## CdMg<sub>2</sub>O<sub>8</sub>V<sub>2</sub> (P2<sub>1</sub>/c), temperature: 300
HSE06 results
lattice thermal conductivity in its best direction at 300 K by the Boltzmann equation in HSE06: 2.28 W/(m K)
mean lattice thermal conductivity with one isotope of each element at 300 K by the Boltzmann equation in HSE06: 1.81 W/(m K)
share of the heat-carrying phonons' scattering that is by four-phonon collisions at 300 K by the Boltzmann equation in HSE06: 14.8 %
free path beyond which half of the heat is carried at 300 K by the Boltzmann equation in HSE06: 14.1 nm
lattice thermal conductivity along a at 300 K by the Boltzmann equation in HSE06: 1.58 W/(m K)
lattice thermal conductivity along b at 300 K by the Boltzmann equation in HSE06: 1.55 W/(m K)

## WZ AlAs, temperature: 300
HSE06 results
lattice thermal conductivity in its best direction at 300 K by the Boltzmann equation in HSE06: 81.20 W/(m K)
mean lattice thermal conductivity with one isotope of each element at 300 K by the Boltzmann equation in HSE06: 80.66 W/(m K)
share of the heat-carrying phonons' scattering that is by four-phonon collisions at 300 K by the Boltzmann equation in HSE06: 18.6 %
free path beyond which half of the heat is carried at 300 K by the Boltzmann equation in HSE06: 317.1 nm
lattice thermal conductivity along a at 300 K by the Boltzmann equation in HSE06: 81.20 W/(m K)
lattice thermal conductivity along b at 300 K by the Boltzmann equation in HSE06: 81.20 W/(m K)
lab value: AlAs (F-43m): thermal conductivity = 0.91 W/(cm K), or 91 W/(m K)

## O<sub>6</sub>Pt<sub>2</sub>V (C2/m), temperature: 300
HSE06 results
remark: without scattering by spins, k-mesh untested
lattice thermal conductivity in its best direction at 300 K by the Boltzmann equation in HSE06: 97.34 W/(m K)
mean lattice thermal conductivity with one isotope of each element at 300 K by the Boltzmann equation in HSE06: 53.36 W/(m K)
lattice thermal conductivity along a at 300 K by the Boltzmann equation in HSE06: 37.74 W/(m K)
lattice thermal conductivity along b at 300 K by the Boltzmann equation in HSE06: 97.34 W/(m K)
lattice thermal conductivity along c at 300 K by the Boltzmann equation in HSE06: 24.27 W/(m K)

## Ba<sub>2</sub>Bi<sub>2</sub>Ca (Pnma), temperature: 300
HSE06 results
lattice thermal conductivity in its best direction at 300 K by the Boltzmann equation in HSE06: 0.46 W/(m K)
mean lattice thermal conductivity with one isotope of each element at 300 K by the Boltzmann equation in HSE06: 0.37 W/(m K)
share of the heat-carrying phonons' scattering that is by four-phonon collisions at 300 K by the Boltzmann equation in HSE06: 18.0 %
free path beyond which half of the heat is carried at 300 K by the Boltzmann equation in HSE06: 6.9 nm
lattice thermal conductivity along a at 300 K by the Boltzmann equation in HSE06: 0.29 W/(m K)
lattice thermal conductivity along b at 300 K by the Boltzmann equation in HSE06: 0.46 W/(m K)

## Br<sub>2</sub>NiO<sub>6</sub> (P2<sub>1</sub>/c), temperature: 300
HSE06 results
remark: without scattering by spins
lattice thermal conductivity in its best direction at 300 K by the Boltzmann equation in HSE06: 3.03 W/(m K)
mean lattice thermal conductivity with one isotope of each element at 300 K by the Boltzmann equation in HSE06: 2.28 W/(m K)
lattice thermal conductivity along a at 300 K by the Boltzmann equation in HSE06: 3.00 W/(m K)
lattice thermal conductivity along b at 300 K by the Boltzmann equation in HSE06: 1.67 W/(m K)
lattice thermal conductivity along c at 300 K by the Boltzmann equation in HSE06: 2.17 W/(m K)

## As<sub>5</sub>BaBi<sub>3</sub>Ge<sub>3</sub>O<sub>24</sub> (P3), temperature: 300
HSE06 results
lattice thermal conductivity in its best direction at 300 K by the Boltzmann equation in HSE06: 7.36 W/(m K)
mean lattice thermal conductivity with one isotope of each element at 300 K by the Boltzmann equation in HSE06: 5.94 W/(m K)
share of the heat-carrying phonons' scattering that is by four-phonon collisions at 300 K by the Boltzmann equation in HSE06: 5.0 %
free path beyond which half of the heat is carried at 300 K by the Boltzmann equation in HSE06: 18.4 nm
lattice thermal conductivity along a at 300 K by the Boltzmann equation in HSE06: 7.36 W/(m K)
lattice thermal conductivity along b at 300 K by the Boltzmann equation in HSE06: 7.36 W/(m K)

## rock-salt MgS (Fm-3m), temperature: 300
HSE06 results
lattice thermal conductivity in its best direction at 300 K by the Boltzmann equation in HSE06: 15.73 W/(m K)
mean lattice thermal conductivity with one isotope of each element at 300 K by the Boltzmann equation in HSE06: 16.45 W/(m K)
share of the heat-carrying phonons' scattering that is by four-phonon collisions at 300 K by the Boltzmann equation in HSE06: 20.9 %
free path beyond which half of the heat is carried at 300 K by the Boltzmann equation in HSE06: 16.9 nm
lattice thermal conductivity along a at 300 K by the Boltzmann equation in HSE06: 15.73 W/(m K)
lattice thermal conductivity along b at 300 K by the Boltzmann equation in HSE06: 15.73 W/(m K)

## Cu<sub>2</sub>GeMgO<sub>4</sub> (P2/m), temperature: 300
HSE06 results
lattice thermal conductivity in its best direction at 300 K by the Boltzmann equation in HSE06: 42.53 W/(m K)
mean lattice thermal conductivity with one isotope of each element at 300 K by the Boltzmann equation in HSE06: 27.30 W/(m K)
share of the heat-carrying phonons' scattering that is by four-phonon collisions at 300 K by the Boltzmann equation in HSE06: 10.3 %
free path beyond which half of the heat is carried at 300 K by the Boltzmann equation in HSE06: 125.0 nm
lattice thermal conductivity along a at 300 K by the Boltzmann equation in HSE06: 16.30 W/(m K)
lattice thermal conductivity along b at 300 K by the Boltzmann equation in HSE06: 20.96 W/(m K)

## WO3 (P-3), temperature: 300
HSE06 results
lattice thermal conductivity in its best direction at 300 K by the Boltzmann equation in HSE06: 7.65 W/(m K)
mean lattice thermal conductivity with one isotope of each element at 300 K by the Boltzmann equation in HSE06: 4.78 W/(m K)
share of the heat-carrying phonons' scattering that is by four-phonon collisions at 300 K by the Boltzmann equation in HSE06: 6.0 %
free path beyond which half of the heat is carried at 300 K by the Boltzmann equation in HSE06: 10.7 nm
lattice thermal conductivity along a at 300 K by the Boltzmann equation in HSE06: 3.33 W/(m K)
lattice thermal conductivity along b at 300 K by the Boltzmann equation in HSE06: 3.33 W/(m K)

## AsCsSiTe (P6<sub>3</sub>mc), temperature: 300
HSE06 results
lattice thermal conductivity in its best direction at 300 K by the Boltzmann equation in HSE06: 1.67 W/(m K)
mean lattice thermal conductivity with one isotope of each element at 300 K by the Boltzmann equation in HSE06: 0.76 W/(m K)
share of the heat-carrying phonons' scattering that is by four-phonon collisions at 300 K by the Boltzmann equation in HSE06: 12.6 %
free path beyond which half of the heat is carried at 300 K by the Boltzmann equation in HSE06: 9.7 nm
lattice thermal conductivity along a at 300 K by the Boltzmann equation in HSE06: 0.25 W/(m K)
lattice thermal conductivity along b at 300 K by the Boltzmann equation in HSE06: 0.25 W/(m K)

## Co<sub>2</sub>O<sub>4</sub>Zn (Fd-3m), temperature: 300
HSE06 results
lattice thermal conductivity in its best direction at 300 K by the Boltzmann equation in HSE06: 65.30 W/(m K)
mean lattice thermal conductivity with one isotope of each element at 300 K by the Boltzmann equation in HSE06: 68.34 W/(m K)
share of the heat-carrying phonons' scattering that is by four-phonon collisions at 300 K by the Boltzmann equation in HSE06: 3.7 %
free path beyond which half of the heat is carried at 300 K by the Boltzmann equation in HSE06: 235.7 nm
lattice thermal conductivity along a at 300 K by the Boltzmann equation in HSE06: 65.30 W/(m K)
lattice thermal conductivity along b at 300 K by the Boltzmann equation in HSE06: 65.30 W/(m K)

## AlMg<sub>2</sub>O<sub>6</sub>Ta (R3), temperature: 300
HSE06 results
lattice thermal conductivity in its best direction at 300 K by the Boltzmann equation in HSE06: 7.96 W/(m K)
mean lattice thermal conductivity with one isotope of each element at 300 K by the Boltzmann equation in HSE06: 7.65 W/(m K)
share of the heat-carrying phonons' scattering that is by four-phonon collisions at 300 K by the Boltzmann equation in HSE06: 3.6 %
free path beyond which half of the heat is carried at 300 K by the Boltzmann equation in HSE06: 66.3 nm
lattice thermal conductivity along a at 300 K by the Boltzmann equation in HSE06: 7.96 W/(m K)
lattice thermal conductivity along b at 300 K by the Boltzmann equation in HSE06: 7.96 W/(m K)

## CsGaSnTe<sub>4</sub> (P4/n), temperature: 300
HSE06 results
lattice thermal conductivity in its best direction at 300 K by the Boltzmann equation in HSE06: 1.57 W/(m K)
mean lattice thermal conductivity with one isotope of each element at 300 K by the Boltzmann equation in HSE06: 0.68 W/(m K)
share of the heat-carrying phonons' scattering that is by four-phonon collisions at 300 K by the Boltzmann equation in HSE06: 24.1 %
free path beyond which half of the heat is carried at 300 K by the Boltzmann equation in HSE06: 7.1 nm
lattice thermal conductivity along a at 300 K by the Boltzmann equation in HSE06: 0.21 W/(m K)
lattice thermal conductivity along b at 300 K by the Boltzmann equation in HSE06: 0.21 W/(m K)

## CrF<sub>2</sub> (P4<sub>2</sub>/mnm), temperature: 300
HSE06 results
remark: without scattering by spins
lattice thermal conductivity in its best direction at 300 K by the Boltzmann equation in HSE06: 17.53 W/(m K)
mean lattice thermal conductivity with one isotope of each element at 300 K by the Boltzmann equation in HSE06: 7.45 W/(m K)
lattice thermal conductivity along a at 300 K by the Boltzmann equation in HSE06: 2.39 W/(m K)
lattice thermal conductivity along b at 300 K by the Boltzmann equation in HSE06: 2.39 W/(m K)
lattice thermal conductivity along c at 300 K by the Boltzmann equation in HSE06: 17.53 W/(m K)

## zinc-blende SZn, temperature: 300
HSE06 results
lattice thermal conductivity in its best direction at 300 K by the Boltzmann equation in HSE06: 35.46 W/(m K)
mean lattice thermal conductivity with one isotope of each element at 300 K by the Boltzmann equation in HSE06: 39.56 W/(m K)
share of the heat-carrying phonons' scattering that is by four-phonon collisions at 300 K by the Boltzmann equation in HSE06: 17.0 %
free path beyond which half of the heat is carried at 300 K by the Boltzmann equation in HSE06: 305.5 nm
lattice thermal conductivity along a at 300 K by the Boltzmann equation in HSE06: 35.46 W/(m K)
lattice thermal conductivity along b at 300 K by the Boltzmann equation in HSE06: 35.46 W/(m K)
lab value: thermal conductivity = 27 W/(m K) (300 K)

## α-Al<sub>2</sub>O<sub>3</sub>, temperature: 300
HSE06 results
lattice thermal conductivity in its best direction at 300 K by the Boltzmann equation in HSE06: 38.11 W/(m K)
mean lattice thermal conductivity with one isotope of each element at 300 K by the Boltzmann equation in HSE06: 35.77 W/(m K)
share of the heat-carrying phonons' scattering that is by four-phonon collisions at 300 K by the Boltzmann equation in HSE06: 3.0 %
free path beyond which half of the heat is carried at 300 K by the Boltzmann equation in HSE06: 49.0 nm
lattice thermal conductivity along a at 300 K by the Boltzmann equation in HSE06: 34.53 W/(m K)
lattice thermal conductivity along b at 300 K by the Boltzmann equation in HSE06: 34.53 W/(m K)
lab value: thermal conductivity = 0.3 W/(cm K) (corundum, in the basal plane, 298 K)

## ZrSnO4 (Cmmm), temperature: 300
HSE06 results
lattice thermal conductivity in its best direction at 300 K by the Boltzmann equation in HSE06: 40.67 W/(m K)
mean lattice thermal conductivity with one isotope of each element at 300 K by the Boltzmann equation in HSE06: 31.04 W/(m K)
share of the heat-carrying phonons' scattering that is by four-phonon collisions at 300 K by the Boltzmann equation in HSE06: 3.5 %
free path beyond which half of the heat is carried at 300 K by the Boltzmann equation in HSE06: 63.4 nm
lattice thermal conductivity along a at 300 K by the Boltzmann equation in HSE06: 25.53 W/(m K)
lattice thermal conductivity along b at 300 K by the Boltzmann equation in HSE06: 24.27 W/(m K)

## alpha-B<sub>3</sub>O<sub>6</sub>Sm
HSE06 results
lattice thermal conductivity in its best direction at 300 K by the Boltzmann equation in HSE06: 7.35 W/(m K)

## AgBa<sub>4</sub>K<sub>3</sub>Nb<sub>4</sub>O<sub>24</sub>Zr<sub>4</sub> (P-43m), temperature: 300
HSE06 results
lattice thermal conductivity in its best direction at 300 K by the Boltzmann equation in HSE06: 4.05 W/(m K)
mean lattice thermal conductivity with one isotope of each element at 300 K by the Boltzmann equation in HSE06: 4.07 W/(m K)
share of the heat-carrying phonons' scattering that is by four-phonon collisions at 300 K by the Boltzmann equation in HSE06: 16.6 %
free path beyond which half of the heat is carried at 300 K by the Boltzmann equation in HSE06: 4.0 nm
lattice thermal conductivity along a at 300 K by the Boltzmann equation in HSE06: 4.05 W/(m K)
lattice thermal conductivity along b at 300 K by the Boltzmann equation in HSE06: 4.05 W/(m K)

## GeO<sub>5</sub>Y<sub>2</sub> (Pnma), temperature: 300
HSE06 results
lattice thermal conductivity in its best direction at 300 K by the Boltzmann equation in HSE06: 11.35 W/(m K)
mean lattice thermal conductivity with one isotope of each element at 300 K by the Boltzmann equation in HSE06: 8.18 W/(m K)
share of the heat-carrying phonons' scattering that is by four-phonon collisions at 300 K by the Boltzmann equation in HSE06: 2.8 %
free path beyond which half of the heat is carried at 300 K by the Boltzmann equation in HSE06: 70.4 nm
lattice thermal conductivity along a at 300 K by the Boltzmann equation in HSE06: 6.79 W/(m K)
lattice thermal conductivity along b at 300 K by the Boltzmann equation in HSE06: 11.35 W/(m K)

## Li4CuAgSb2 (P-4m2), temperature: 300
HSE06 results
lattice thermal conductivity in its best direction at 300 K by the Boltzmann equation in HSE06: 1.76 W/(m K)
mean lattice thermal conductivity with one isotope of each element at 300 K by the Boltzmann equation in HSE06: 1.76 W/(m K)
share of the heat-carrying phonons' scattering that is by four-phonon collisions in HSE06 at 300 K: 23 %
free path beyond which half of the heat is carried at 300 K by the Boltzmann equation in HSE06: 6.3 nm
lattice thermal conductivity along a at 300 K by the Boltzmann equation in HSE06: 1.76 W/(m K)
lattice thermal conductivity along b at 300 K by the Boltzmann equation in HSE06: 1.76 W/(m K)

## ZnIn3SnP5 (C222), temperature: 300
HSE06 results
lattice thermal conductivity in its best direction at 300 K by the Boltzmann equation in HSE06: 37.62 W/(m K)
mean lattice thermal conductivity with one isotope of each element at 300 K by the Boltzmann equation in HSE06: 36.85 W/(m K)
share of the heat-carrying phonons' scattering that is by four-phonon collisions in HSE06 at 300 K: 21 %
free path beyond which half of the heat is carried at 300 K by the Boltzmann equation in HSE06: 458.8 nm
lattice thermal conductivity along a at 300 K by the Boltzmann equation in HSE06: 30.93 W/(m K)
lattice thermal conductivity along b at 300 K by the Boltzmann equation in HSE06: 36.79 W/(m K)

## kyanite-type Al2GeO5 (P-1), temperature: 300
HSE06 results
lattice thermal conductivity in its best direction at 300 K by the Boltzmann equation in HSE06: 23.31 W/(m K)
mean lattice thermal conductivity with one isotope of each element at 300 K by the Boltzmann equation in HSE06: 21.07 W/(m K)
share of the heat-carrying phonons' scattering that is by four-phonon collisions at 300 K by the Boltzmann equation in HSE06: 1.7 %
free path beyond which half of the heat is carried at 300 K by the Boltzmann equation in HSE06: 118.3 nm
lattice thermal conductivity along a at 300 K by the Boltzmann equation in HSE06: 18.73 W/(m K)
lattice thermal conductivity along b at 300 K by the Boltzmann equation in HSE06: 21.79 W/(m K)

## NbO<sub>5</sub>Sb (P2<sub>1</sub>/c)
HSE06 results
lattice thermal conductivity in its best direction at 300 K by the Boltzmann equation in HSE06: 16.78 W/(m K)